Simulation summary

When the reaction Hf(NMe2)4 → Hf(NMe2)3* + NMe2* (Hf(NMe2)4 = tetrakis(dimethylamido)hafnium) at a full inhibitor layer of butanethiol (bound by BuSH → C4H9S* + ½ H2; 5.6 per nm²), less one molecule per cell, on bare Cu(110) slab (A = 1.08 nm², P = 10 Pa) is calculated with transition-state theory on rev-vdW-DF2//r2SCAN+rVV10 (remark: not checked against measurements; a surface atom is drawn up, over an unknown barrier; from a constrained structure, not a true saddle; the inhibitors move aside, over an unknown barrier; with estimated vibrations), the log10 of the forward rate constant from the adsorbed state (s⁻¹) at 250 °C is -25.8. When Pd₂B (space group No. 58) (relaxed using the r2SCAN functional, c the shortest axis and b the longest) is calculated with r2SCAN + spin-orbit coupling, the mean Fermi velocity v_F is 8.21 ×10⁵ m/s. When a Si atom (bonded to 3 O at 1.63 to 1.65 Å and 1 Si at 2.40 Å; 1.5 Å from the defect's centre; 1.3 Å into the amorphous SiO2 from the interface) at an O vacancy (charge 0; 2.7 Å into the amorphous SiO2 from the interface) in a stack of model 3 of the SiO₂/Si(001) interface is calculated with HSE06 ΔSCF (remark: atoms' shifts narrowly missed their lab check; one small model of the interface; the frozen core made Si's shifts 12% too large in test molecules), the Si 2p core-level shift relative to the same atom in the defect-free structure is -0.63 eV. When dissociation of adsorbed CH₂N into CH₂* and N* on Al-terminated RuAl(100) is calculated with harmonic transition-state theory on optB88-vdW//rev-vdW-DF2 (remark: the same calculation in rev-vdW-DF2 missed its lab check on barriers), the log10(k_f/s⁻¹) at 200 °C is -4.4, the log10(k_f/s⁻¹) at 300 °C is -1.4, the log10(k_f/s⁻¹) at 400 °C is 0.7 and the log10(k_rev/s⁻¹) at 300 °C, per site at unit coverages is -0.9. We ran r2SCAN+rVV10 on the etch step *AlF3 + *O + HF(g) + H2O(g) → *AlF3-F + *O-H + H2O(g) (HF splitting its H-F bond over AlF3 and O, with H2O as the proton's relay) on fluorinated α-Al2O3(0001), with 15.3 bridging F per nm² (1.37 nm² surface cell) (remark: a surface atom is also pulled from its site) and found that its new Al-F bond length in the product is 1.62 Å and its new O-H bond length in the product is 0.98 Å. In the lab, NiSi (Pnma) shows a volume of 12.10 Å³/atom (diffraction). We ran DFT (PBEsol) on nickel monosilicide (space group No. 62) (MnP prototype) and found that its volume per atom is 12 A^3/atom. We ran HSE06 on r2SCAN geometries on an In atom (bonded to 5 O; 2.72 Å from the defect) at interstitial H (charge -1; as a hydroxyl; nearest metals In at 2.5 Å, Zn at 2.6 Å, In at 2.7 Å, In at 2.7 Å and In at 3.0 Å) in amorphous 4:1:1 indium-gallium-zinc oxide (remark: such values missed their lab check, which had only other elements; a learned potential made the glass; it may ionize in a larger cell; metals trap two of the electrons, and in HSE06 such forms are almost never as stable as charge +1) and found that its indium-115 quadrupolar coupling C_Q is -354 MHz. When L10 CdPd (orientation-averaged, single crystal, diffuse surface scattering (p = 0)) is calculated with r2SCAN + spin-orbit coupling + a Boltzmann size-effect model (remark: not checked against measurements; its bulk resistivity comes from a calculation that missed its lab check), the electrical resistivity at T = 295 K for a square cross-section interconnect line with 5 nm width is 28.8 μΩ-cm, the electrical resistivity at T = 295 K for a square cross-section interconnect line with 10 nm width is 16.3 μΩ-cm, the electrical resistivity at T = 295 K for a square cross-section interconnect line with 20 nm width is 9.98 μΩ-cm and the electrical resistivity at T = 295 K for a square cross-section interconnect line with 50 nm width is 6.09 μΩ-cm. We ran rev-vdW-DF2 on SiHF₃ adsorbed on the Si-terminated Mo₅Si₃(110) surface (remark: some starts fell apart, so it may be short-lived) and found that its maximum F–Si bond distance in the adsorbate is 1.59 Å and its Si–H bond length in the adsorbate is 1.47 Å. We ran DFT (PBEsol) on an iridium adatom on titanium (0001) (remark: the same calculation in r2SCAN+rVV10 missed its lab check on metal adatoms; the program warned about an electronic state) and found that its E_ads (vs. isolated atom, negative = bound) is -9.241 eV. We ran r2SCAN + spin-orbit coupling on Nb₂CAs MAX phase (structure optimized with r2SCAN) and found that its (ρ₀λ)_a, constant mean free path is 13.9 ×10⁻¹⁶ Ω m², its resistivity–mean free path product for transport along c, constant-λ approximation is 11.1 ×10⁻¹⁶ Ω m² and its ρ_0λ from the directionally averaged conductivity in the constant-mean-free-path approximation is 12.8 ×10⁻¹⁶ Ω m². We ran RPBE//rev-vdW-DF2 on the surface reaction Al(CH₃)₂(ads) + RhF₆(ads) → Al(CH₃)₂F(ads) + RhF₅(ads) on Rh(111) (remark: this method puts whole depositions too far uphill) and found that its reaction energy with each species adsorbed separately is -1.92 eV. When the initial uptake of HfCl4 after the inhibitor 1,3-diisopropylimidazol-2-ylidene (100 Pa; a layer with a one-molecule gap in each cell wherever it stays, which leaves SiO2 with none) on clean tungsten (110) versus OH-terminated amorphous SiO₂ (4.1 OH/nm²) (under 10 Pa of precursor) is calculated with transition-state theory on r2SCAN+rVV10 (no better than guessing on published processes) (remark: this method missed its lab check on sticking probabilities; first steps on ideal surfaces, not a film's selectivity; one patch of a glass that a learned potential made; the slab has a lower form; this approach missed its lab check on selectivity; uptake on SiO2 may be too high; uptake on W(110) may be too high), the log10 of the ratio of the uptake rate on W(110) to that on SiO₂ at 150 °C is 0.0, the log10 of the ratio of the uptake rate on W(110) to that on SiO₂ at 250 °C is 0.0 and the log10 of the ratio of the uptake rate on W(110) to that on SiO₂ at 350 °C is 0.0. When a Zn atom (bonded to 4 O; 3.77 Å from the defect) at interstitial H (charge -1; as a hydroxyl; nearest metals Ga at 2.2 Å, Ga at 2.4 Å, Zn at 2.4 Å, Zn at 2.6 Å and Zn at 2.7 Å) in gallium zinc oxide (amorphous, 1 Ga per 1 Zn) is calculated with HSE06 on r2SCAN geometries (remark: such values missed their lab check; a learned potential made the glass; metals trap two of the electrons, and in HSE06 such forms are almost never as stable as charge +1; includes a lasting rearrangement of the glass), the C_Q (e²qQ/h) of ⁶⁷Zn is 17.8 MHz. When a Ga atom (bonded to 4 O; 3.03 Å from the defect) at interstitial H (charge -1; as H on metal; nearest metals Ga at 1.5 Å, Ga at 3.0 Å, Ga at 3.1 Å, Ga at 3.1 Å and Ga at 3.2 Å) in Ga₂O₃ with an amorphous structure is calculated with DFT (r2SCAN) (remark: not checked against measurements; a learned potential made the glass; usually not the lowest form at this charge; without the cell's charged background, about 0.2 eV higher per unit of positive charge; with the core hole its sign may differ), the Ga 1s binding energy shift in the initial-state approximation, relative to the Ga mean in the pristine film is -0.14 eV and the initial-state contribution to the Ga 1s binding energy shift, referenced to the same atom with no defect present is -0.06 eV. We ran r2SCAN+rVV10//rev-vdW-DF2 on the reaction Ta(NH3)F4* → TaF4* + NH3* on N-terminated ε-TaN(10-11) (remark: the same calculation in rev-vdW-DF2 missed its lab check; the barrier may be too low, as DFT didn't follow the whole path) and found that its activation energy from the adsorbed reactant is 0.72 eV. When a parallel bilayer of PtS2 on HfS2 in AbC CaB stacking (sites lettered from the bottom, anions in capitals, strained to a common lattice) is calculated with optB86b-vdW (remark: not checked against measurements; sensitive to the choice of valence shells), the bilayer energy minus that of the AbC AbC stacking sequence is 92.16 meV per unit cell and the interlayer gap Δz between the interfacial atomic planes is 3.542 Å. We ran ωB97M-V without VV10//ωB97X-D3(BJ) on gaseous TeCl4 (name: tellurium tetrachloride) and found that its net dipole moment is 0.84 D. We ran HISS on an O vacancy near the interface of amorphous Al2O3 on amorphous InGaZnO4 (5.1 Å into the amorphous Al2O3 from interface 2, at a site bonded to 3 Al, Fermi level at the VBM of amorphous InGaZnO4, against O2 molecules) (remark: one site in one model; includes a wider rearrangement of the stack; not converged with the cell's size; a lower structure may be missing; not checked against measurements) and found that its defect formation energy in charge state +2 is -2.84 eV. We ran DFT (r2SCAN) on the Σ5 (310)[001] symmetric tilt grain boundary in rutile SnO2 and found that its largest cavity radius, center to nearest nucleus is 2.28 Å. We ran hybrid DFT (HSE06) on Hf on Si's site next to interstitial H in alpha-quartz SiO2 (space group P3221) (net spin 0 μB at charge +1 and 1 μB at charge 0) (remark: one charge is never the lowest (negative U)) and found that its total mass-weighted distortion ΔQ (+1/0) is 4.64 amu^½ Å and its max. atomic displacement, +1/0 is 0.33 Å. When the gas-phase reaction Ni(CO)3(OH2) → Ni(CO)3 + H2O is calculated with a collision-limit estimate on r2SCAN-D4//PBE0-D3(BJ) (remark: not checked against measurements; at the collision or kT/h limit), the maximum possible log10 k∞ at 400 °C, k∞ in s⁻¹ is 13.1. When the reaction CuI* + Al* → AlI* + Cu* on Al-terminated θ-CuAl2(001) is calculated with r2SCAN+rVV10//rev-vdW-DF2 (remark: the same calculation in rev-vdW-DF2 missed its lab check; the saddle is only one stage's, and another may be higher; a lower minimum lies just before the saddle; DFT didn't follow the whole path; the top lies below the separated reactants or products), the E_a relative to separately adsorbed reactants is 0.28 eV. When PdNiGe (space group No. 129) is calculated with r2SCAN + Boltzmann transport with electron-phonon scattering (remark: this method missed its lab check), the phonon-limited electrical resistivity along a at 295 K is 11.2 μΩ-cm, the ρ_ph along the c axis at 295 K is 12.0 μΩ-cm, the electron-phonon resistivity ρ_e-ph at 295 K (inverse of the orientationally averaged conductivity) is 11.5 μΩ-cm and the EMFP at 295 K (ρλ product / phonon-limited resistivity) is 23.7 nm. We ran r2SCAN+rVV10 on the reaction O-H* + Ti(NMe2)4 → O-Ti(NMe2)3* + HNMe2 (first ligand exchange) on monoclinic ZrO₂(1̄11) ALD starting surface with 4.5 bridging hydroxyls (OH) per nm² (1.33 nm² surface cell) and found that its zero-point energy correction to the activation energy from the adsorbed state is -0.09 eV, its zero-point energy correction to the transition-state energy relative to the separated reactants is -0.06 eV, its ZPE shift of the initial-state adsorption energy (before reaction) is 0.03 eV and its zero-point energy correction to the reaction energy from the separated reactants to the separated products is 0.02 eV. When wurtzite-type ZnO with magnesium substituted on 66.7% of the cation sites ((0001) film, equibiaxial strain -1%, one SQS realization (Mg₃₂Zn₁₆O₄₈), single polarization domain) is calculated with DFT (r2SCAN) (remark: not checked against measurements), the elastic modulus C11 is 210 GPa, the elastic modulus C12 is 116 GPa, the elastic modulus C13 is 101 GPa, the elastic modulus C33 is 192 GPa and the elastic modulus C44 is 48 GPa. When a free pair of neutral helium and manganese atoms (lowest state identified, negative values mean the manganese end is negative) is calculated with scalar-relativistic r2SCAN, the dipole at 1.2 Å internuclear separation is -2.50 D, the dipole at 1.3 Å internuclear separation is -2.57 D, the dipole at 1.4 Å internuclear separation is -2.59 D, the dipole at 1.5 Å internuclear separation is -2.57 D, the dipole at 1.6 Å internuclear separation is -2.50 D and the dipole at 1.8 Å internuclear separation is -2.24 D. When 2D SnSe (monolayer, SnS prototype) (under -2% uniaxial strain along the zigzag direction, armchair lattice constant fixed, relaxed from a polar initial structure) is calculated with DFT (r2SCAN) (remark: not checked against measurements), the valence-band maximum (VBM) vs. vacuum above the slab is -4.619 eV and the conduction-band minimum (CBM) measured from the upper-surface vacuum level is -3.318 eV. We ran r2SCAN+rVV10 on one Ir atom on free-standing graphene with a six-atom hole (one ring) whose 6 rim atoms are replaced by N (where it lands) and found that its net atomic charge of Ir from Bader analysis is 0.69 e and its shortest Ir–N distance d_min is 1.95 Å. We ran RPBE ΔSCF on r2SCAN+rVV10 geometries on a Ru atom (in C14H17Ru; bonded to 10 C) of the adsorbed product of the step Ru(EtCp)2 → C14H17Ru* + H* (Ru(EtCp)2 dissociates at a C-H bond of an ethyl's CH3) on Ru(0001), with a quarter layer of O in hcp hollows (2×2) (coverage 0.99 per nm²) (remark: its lab check passed, but had no case like this; the product may have lower forms; less sure for a transition metal in a compound) and found that its Fermi-referenced Ru 3d5/2 XPS binding energy calibrated to a single measured peak is 280.12 eV and its Ru 3d5/2 chemical shift referenced to the substrate's own Ru 3d5/2 line is 0.12 eV. When the aqueous cleavage of the Si-H bond of Si(OSiH3)2(SiH3)-H (a cluster model of silicon's native oxide) by water (in neat water with 3 additional explicit waters, associative route) is calculated with r2SCAN-D4/SMD//B3LYP-D4 (remark: this method missed its lab check), the effective activation Gibbs energy at 25 °C (maximum rise above the lowest preceding minimum, reactants included) is 73.0 kJ/mol and the common logarithm of the transition-state theory (TST) rate per bond per second in pure water at 25 °C is 0.0. We ran hybrid DFT (HSE06) on the Sn_Ga–Oᵢ pair in IGZO (space group No. 10) (Ga and Zn ordered in rows, charge 0, spin 1/2, about C1 symmetry, nucleus: In with 7 O at 2.17 to 2.38 Å, 2.38 Å from the atom with the most spin) (remark: this charge is never the stable one; the isotropic part lacks core polarization) and found that its ¹¹⁵In HFC tensor principal value closest to zero is -82.6 MHz, its ¹¹⁵In A-tensor principal component (middle in magnitude) is -84.5 MHz and its largest-magnitude principal value of the ¹¹⁵In hyperfine tensor is -89.3 MHz.